{"formula": "Sc2LuAlO6", "sg": "P-6m2, No. 187", "case": "at 3 GPa", "xc": "r2SCAN0", "theoretical lowest direct band-gap energy E_dir [eV]": 6.390}
{"formula": "ScNi5", "sg": "P6/mmm, No. 191", "case": "-1.6% uniaxial strain along [0001]", "xc": "PBE", "average volume per atom [Å3/atom]": 13, "observed": "unstrained ScNi5 (P6/mmm): volume = 12.34 Å³/atom (diffraction)"}
{"formula": "AlTaCl8", "sg": "P2", "xc": "PET-OMat-S+D3(BJ) (machine-learned potential)", "remark": "without LO-TO splitting", "highest-frequency Γ mode without LO–TO splitting [cm-1]": 554}
{"formula": "CdV2P4O14", "sg": "P-1, No. 2", "xc": "r2SCAN", "maximum local spin moment [μ_B]": 1.880}